Calculated properties

orthorhombic IrRh3Al12 (Imm2, no. 44), [100]–[001] shear strain: +5.4% / BEEF-vdW / calculated band gap 0.00 eV
Zr3Hf5Si8 (Pm) / WC / volume 17.0 Å³ per atom
orthorhombic Sr2Co3O5 (Immm, no. 71) / MACE-MPA-0 (machine-learned potential) (remark: without LO-TO splitting) / top optical phonon 501 cm⁻¹
Au2InSb (P4/mmm) / SevenNet-l3i5 (machine-learned potential) / energy of formation -0.12 eV per atom
KAgO2 (C2/m) / vdW-DF2 / transverse speed of sound in a polycrystal 2.085 km/s / elastic Debye temperature 265.4 K
monoclinic LiO2I (C2/c, no. 15) / MACE-MPA-0 (machine-learned potential) / energy of formation -0.94 eV per atom
monoclinic OsAg2CuO4 (P2/m, no. 10) / MACE-MPA-0 (machine-learned potential) (remark: doubtful: it relaxed to a cell whose proportions differ from the given one's by over 8%; without LO-TO splitting) / top optical phonon 531 cm⁻¹
trigonal Li2MoF6 (P312, no. 149), -1.5% (0001) biaxial strain / PBEsol / volume 11.0 Å³ per atom [measured: unstrained Li2MoF6 (P42/mnm): volume = 11.21 Å³/atom (diffraction)]
NaCaTlSi (F-43m) / PBEsol / lowest optical phonon at the zone centre (negative if imaginary) 62.01 cm⁻¹
tetragonal NaAuC2 (P4/mmm, no. 123) / DD-RSH-CAM / calculated band gap 2.85 eV
double perovskite Ca2LaNbO6, uniaxially strained by -0.5% along [001] / HSE06 / calculated band gap 4.82 eV
orthorhombic Mg6RhPt5 (Cmmm, no. 65), uniaxially strained by -1.5% along [010] / BEEF-vdW / density of states within about 0.4 eV of the Fermi level 0.276 states/eV per atom / energy relative to the unstrained cell 0.743 meV/atom / uniaxial stress, positive in tension -0.993 GPa
trigonal FrRbNaSb (P-3m1, no. 164) / PBEsol / shear modulus (Hill average) 7.15 GPa / Young's modulus (Hill average) 17.78 GPa / elastic constant C11 25.64 GPa / elastic constant C12 8.68 GPa / elastic constant C13 7.75 GPa
MgCu2SiS4 (Pmn21) / r²SCAN / volume 18.6 Å³ per atom [measured: volume = 18.83 Å³/atom (293 K, diffraction)]
cubic CoNi5O8 (F-43m, no. 216), -1% (111) biaxial strain / PBEsol (remark: doubtful) / lattice constant a 8.014 Å / density 6.202 g/cm³ / mean distance to the nearest neighbour 1.879 Å / shortest distance from Ni to its first shell of neighbours 1.866 Å / longest distance from Ni to its first shell of neighbours 1.941 Å / strain normal to the (111) plane 1.067 %
rhombohedral AuSnBi (R-3m, no. 166) / r2SCAN-L / density of states within about 0.2 eV of the Fermi level 0.462 states/eV per atom
C7H6As2 (P21), on the lattice of C7H6P2 / HSE06+D3 / mean distance to the nearest neighbour 1.231 Å / mean distance from the As site to its first shell of neighbours 1.659 Å
monoclinic Sn3Bi2Se3Te3 (C2/m, no. 12), +2% (010) biaxial strain / r²SCAN / lattice constant a 14.12 Å / lattice constant b 6.070 Å / lattice constant c 8.809 Å / density 6.505 g/cm³ / mean distance to the nearest neighbour 2.989 Å / shortest distance from Sn to its first shell of neighbours 2.886 Å
hexagonal SnMg2F6 (P-62m, no. 189), uniaxially strained by +0.5% along [0001] / PBEsol / lowest optical phonon at the zone centre (negative if imaginary) 57.06 cm⁻¹ / mean electronic relative permittivity 2.582 / long-wavelength refractive index (mean over directions) 1.607 / birefringence (extraordinary less ordinary index) 0.025
orthorhombic InSnBi (Pnma, no. 62) / OFR2 (remark: doubtful: it includes the strain energy of another functional's geometry) / energy of formation 0.10 eV per atom
rhombohedral Mn2MoN (R3m, no. 160), -1% (11-20) biaxial strain / PBEsol+DMFT / largest lasting moment of a d shell in the paramagnet 1.154 μB / largest instantaneous moment of a d shell 2.326 μB / mass enhancement of the quasiparticles 2.009
rhombohedral NiMoF6 (R-3, no. 148), uniaxially strained by -1.2% along [0001] / r²SCAN / largest spin moment on one atom 1.731 μB / energy relative to the unstrained cell 0.379 meV/atom / uniaxial stress, positive in tension -0.771 GPa
Hf2Nb3WN6 (Amm2) / HSE06 / energy of formation -1.18 eV per atom
Ba2BiH (P4/nmm) / PET-OMat-S (machine-learned potential) / shear modulus (Hill average) 18.25 GPa / Young's modulus (Hill average) 44.81 GPa / elastic constant C11 53.79 GPa / elastic constant C12 14.77 GPa / elastic constant C13 11.35 GPa / elastic constant C33 64.71 GPa
Mg2ZnAs2 (Ibam), -3% uniaxial strain along [001] / TM / volume 19.0 Å³ per atom
Al3W3Mo2 (Cmm2) / HSE06 / calculated band gap 0.00 eV
trigonal RbCrS2O8 (P-3, no. 147) / LC-ωPBE / net moment 0.25 μB per atom [measured: saturation moment per atom = 0.25 μB (powder, 1.8 K, magnetisation against field)]
rhombohedral BaBi2Al2O7 (R32, no. 155), uniaxially strained by -3% along [0001] / PBEsol / calculated band gap 3.22 eV
triclinic NbZrW2C4 (P-1, no. 2) / SCAN+rVV10 (remark: doubtful: it includes the strain energy of another functional's geometry) / energy of formation -0.28 eV per atom
C4H9NO4Se (Pc), at 4 GPa / rVV10 / hole mass (harmonic mean over directions) 1.433 m_e
alpha-Ta2C (P-3m1) / AM05 / volume 13.6 Å³ per atom [measured: volume = 13.77 Å³/atom (293 K, diffraction)]
monoclinic Ba2LaNbO6 (C2/m, no. 12), [010]–[100] shear strain: +4.5% / PBEsol (remark: doubtful) / hole mass (harmonic mean over directions) 2.026 m_e